{"compound": "WVSeTe3", "space_group": "P3m1", "system": "same cell size and shape as WMoSeTe3", "method": "GGA-PBE", "net spin moment [μ_B/atom]": 0.14}
{"compound": "Cr2Te3", "space_group": "R-3", "method": "LDA", "net spin moment [μ_B/atom]": 1.19, "measured": "CrTe1.5 (alloy, P-31c): saturation moment per atom 0.72 μB (5 K, magnetisation isotherm)"}
{"compound": "KNaNiF4", "space_group": "Fmm2", "system": "(001) biaxial strain, ε = -1%", "method": "GGA-PBE", "net spin moment [μ_B/atom]": 0.00}
{"compound": "TiVO4", "space_group": "Pc", "system": "-2.25% uniaxial strain along [010]", "method": "GGA-PBE", "net spin moment [μ_B/atom]": 0.17}
{"compound": "chromium ditelluride", "system": "isolated sheet, uniaxial strain of +1.6% parallel to the shortest primitive vector, no Poisson relaxation", "method": "r²SCAN", "net spin moment [μ_B/atom]": 0.83}
{"compound": "LaMnO3", "space_group": "Pnma", "system": "+1.6% biaxial strain in the (001) plane", "method": "GGA-PBEsol", "net spin moment [μ_B/atom]": 0.79}
{"compound": "SrMn2B2O6", "space_group": "I-42m", "method": "r²SCAN", "net spin moment [μ_B/atom]": 0.00}
{"compound": "Ta4Co7Ge6", "space_group": "Im-3m", "method": "r²SCAN", "net spin moment [μ_B/atom]": 0.53}
{"compound": "MoMnN", "space_group": "I-4m2", "method": "GGA-PBE", "net spin moment [μ_B/atom]": 0.68}
{"compound": "Hf2Nb2CrN5", "space_group": "I4/mmm", "system": "+1.2% biaxial strain in the (001) plane", "method": "LDA", "net spin moment [μ_B/atom]": 0.19}
{"compound": "Mn6ZnGeC2", "space_group": "P4/mmm", "method": "r²SCAN", "net spin moment [μ_B/atom]": 1.27}
{"compound": "V3GeS4O", "space_group": "P-6m2", "method": "GGA-PBEsol", "net spin moment [μ_B/atom]": 0.72}
{"compound": "Li2Ni3NbO8", "space_group": "P63mc", "system": "-3% biaxial strain in the (0001) plane", "method": "GGA-PBE", "net spin moment [μ_B/atom]": 0.21}
{"compound": "FeRhNi2", "space_group": "Fm-3m", "system": "same cell size and shape as FeCoNi2", "method": "LDA", "net spin moment [μ_B/atom]": 0.72}
{"compound": "LaMn2Ge2", "space_group": "I4/mmm", "method": "GGA-PBE", "net spin moment [μ_B/atom]": 0.82, "measured": "saturation moment per atom 0.624 μB (single crystal, 10 K, SQUID magnetometry)"}
{"compound": "CoFe", "space_group": "Amm2", "method": "r²SCAN", "net spin moment [μ_B/atom]": 2.29, "measured": "CoFe (ordered CsCl type, Pm-3m): saturation moment per atom 2.5 μB (298 K, atomically ordered, approximate value)"}
{"compound": "MnNi2Ge", "space_group": "Fm-3m", "system": "same cell size and shape as MnNi2Sb", "method": "GGA-PBE", "net spin moment [μ_B/atom]": 1.05}
{"compound": "Ru4SiPb", "space_group": "P-6m2", "method": "GGA-PBE", "net spin moment [μ_B/atom]": 0.24}
{"compound": "CoNiAl", "space_group": "F-43m", "method": "LAK", "net spin moment [μ_B/atom]": 0.77}
{"compound": "VW2NbS8", "space_group": "P3m1", "system": "(0001) biaxial strain, ε = +0.75%", "method": "PBE+D3(BJ)", "net spin moment [μ_B/atom]": 0.08}
{"compound": "Co3Au3Sn2", "space_group": "R3m", "system": "at 2 GPa", "method": "optB88-vdW", "net spin moment [μ_B/atom]": 0.45}
{"compound": "Mn3AgO4", "space_group": "R-3c", "method": "PBE+U", "net spin moment [μ_B/atom]": 0.00}
{"compound": "rutile-type vanadium difluoride", "method": "GGA-PBE", "net spin moment [μ_B/atom]": 1.00}
{"compound": "tetragonal rutile vanadium(IV) oxide", "system": "-3.6% [001] uniaxial strain", "method": "TPSS", "net spin moment [μ_B/atom]": 0.33}